Simulation summary

1. tetragonal elemental iron in I4/mmm, #139, shear strain of +2.25% between the [100] and [001] directions: SCAN magnetic moment per atom 0.00 μ_B/atom [measured: Fe (bct, I4/mmm): saturation moment per atom = 2.2 μB (40 K, 0.8 nm film on MgO(001), Au capped, polarised neutron reflection)]
2. Fe3Co3Si2 in R3m, -4.5% biaxial strain in the (0001) plane: DFT-r2SCAN magnetic moment per atom 1.37 μ_B/atom [measured: unstrained Fe1.5Co1.5Si (alloy, Fm-3m): saturation moment per atom = 1.405 μB (1.8 K, SQUID magnetometry)]
3. trigonal Mg₄SeTe₃ in P3m1, #156, biaxially strained by +1% in the (0001) plane: HSE06@PBE theoretical minimum direct band gap 2.718 eV
4. CoSBr in Pmmn, on the lattice of RhSBr: DFT-PBE N(E_F) 0.324 states/eV per atom
5. monoclinic RhIr₃Mn₄Si₄ in Pm, #6, -1.6% uniaxial strain parallel to [010]: DFT-PBE magnetic moment per atom 1.16 μ_B/atom
6. rhombohedral WHfC₂ in R3̄m, #166, -1% uniaxial strain parallel to [11̄00]: DFT-PBE cell volume per atom 11.3 Å³/atom
7. monoclinic MoZrN₂ in C2/m, #12, biaxially strained by +1.6% in the (001) plane: DFT-PBEsol a-axis lattice constant 15.47 angstrom, b-axis length 3.071 angstrom, lattice parameter c 5.673 angstrom, ρ_calc 7.952 g/cc, average nearest-neighbor distance 2.176 angstrom, min. Mo–1NN distance 2.116 angstrom
8. tetragonal SnHf₂SiO₈ in I4̄m2, #119: DFT-PBEsol E_form -2.78 eV per atom
9. B1 yttrium monobismuthide: r2SCAN+rVV10 incompressibility 61 GPa
10. rhombohedral AlGaIn₂O₆ in R3, #146, +4.5% biaxial strain parallel to (101̄0), zero out-of-plane strain: DFT-PBEsol average nearest-neighbor distance 2.021 angstrom, min. Al–1NN distance 1.953 angstrom, longest Al–X distance (X = first-shell neighbor) 2.066 angstrom
11. RuSe2 in P42/mnm: DFT-PBEsol cell volume per atom 19.8 Å³/atom [measured: RuSe2 (Pa-3): volume = 17.41 Å³/atom (diffraction)]
12. MgHgSeTe in R3m, -3% uniaxial strain along [1-100]: DFT-r2SCAN cell volume per atom 30.7 Å³/atom
13. tetragonal AlNaS₂ in I4₁/amd, #141: DFT-r2SCAN theoretical E_g 2.60 eV
14. MoSSe in Cm, -2.4% biaxial strain in the (100) plane: GFN1-xTB (tight binding) directional harmonic mean hole mass ⟨1/m_h*⟩⁻¹ 1.590 m₀
15. tetragonal Al₂RuCo in P4/mmm, #123: DFT-PBE elastic stiffness constant C13 131.1 GPa, elastic stiffness constant C33 319.5 GPa, elastic stiffness constant C44 123.1 GPa, Poisson's ratio from the Hill-averaged bulk and shear moduli 0.255, longitudinal acoustic velocity (polycrystalline average) 6.909 km s⁻¹, polycrystalline shear wave velocity 3.963 km s⁻¹
16. rhombohedral CaNSe₃ in R3̄, #148: PBE+D3(BJ) E_form -0.29 eV per atom
17. monoclinic Co₂Pd in C2/c, #15: MACE-MPA-0 (machine-learned potential) E_form 0.08 eV per atom
18. La4InSnGe4 in P4/m: SevenNet-0 (machine-learned potential) E_form -0.83 eV per atom
19. orthorhombic NiBaGeO₄ in P2₁2₁2₁, #19: PBE+U a-axis lattice constant 5.004 angstrom, b-axis length 9.250 angstrom, lattice parameter c 9.358 angstrom
20. cubic HfV₂Si in Fm3̄m, #225: DFT-PBEsol (remark: doubtful) D(E) averaged from about 0.2 eV below to about 0.2 eV above E_F 0.949 states/eV per atom, average Fermi velocity 1.906 10⁵ m/s
21. AlIn3N4 in Pm-3m: DFT-PBE Poisson's ratio from the Hill-averaged bulk and shear moduli 0.244, longitudinal acoustic velocity (polycrystalline average) 6.599 km s⁻¹, polycrystalline shear wave velocity 3.838 km s⁻¹, elastic-constant Debye temperature T_D 552.4 K
22. Ga3AlAs4 in Amm2, -4.5% uniaxial strain along [001]: GFN1-xTB (tight binding) E_strain 7.378 meV per atom, longitudinal stress in uniaxial tension (+) or compression (−) -2.098 GPa
23. monoclinic Zn₅CdS₆ in Cm, #8, biaxially strained by +0.8% in the (100) plane: PET-OMat-S (machine-learned potential) cell volume per atom 21.3 Å³/atom
24. monoclinic Ge₈SSe₇ in Pm, #6, biaxially strained by +1.5% in the (001) plane: HSE06@PBE theoretical E_g 1.41 eV
25. monoclinic Ta₃HfO₈ in C2/m, #12: DFT-PBEsol E_form -2.87 eV per atom
26. orthorhombic Ni₅Pt₃CoFe₃ in Pmmm, #47, shear strain of +0.75% between the [001] and [100] directions: DFT-PBEsol D(E) averaged from about 0.4 eV below to about 0.4 eV above E_F 0.894 states/eV per atom, spin polarization ratio near the Fermi energy -49.32 %, largest local magnetic moment (spin contribution) 2.968 Bohr magnetons, E_strain 0.317 meV per atom, shear stress τ 1.117 GPa
27. tetragonal BiBaO₂Br in I4mm, #107, +1% uniaxial strain parallel to [110]: DFT-PBEsol a-axis lattice constant 4.077 angstrom, lattice parameter c 13.46 angstrom, ρ_calc 6.802 g/cc, average nearest-neighbor distance 2.548 angstrom, min. Bi–1NN distance 2.247 angstrom, longest Bi–X distance (X = first-shell neighbor) 2.247 angstrom
28. tetragonal copper indium oxide in P4mm, #99, under 8 GPa: DFT-PBE cell volume per atom 11.5 Å³/atom [measured: CuInO2 (R-3m) at ambient pressure: volume = 13.60 Å³/atom (diffraction)]
29. CdZnSeTe in Pmm2, +2% biaxial strain in the (001) plane, other dimensions held: HSE06@PBE theoretical minimum direct band gap 1.426 eV
30. trigonal In₂TeSe in P3m1, #156: DFT (LDA) cell volume per atom 30.5 Å³/atom
31. chalcopyrite NaPN2 in I-42d, -2.4% biaxial strain in the (001) plane, other dimensions held: GLLB-SC (remark: doubtful) directional harmonic mean hole mass ⟨1/m_h*⟩⁻¹ 1.842 m₀
32. monoclinic CuAgZr₄ in C2/m, #12: DFT-PBEsol D(E) averaged from about 0.2 eV below to about 0.2 eV above E_F 0.669 states/eV per atom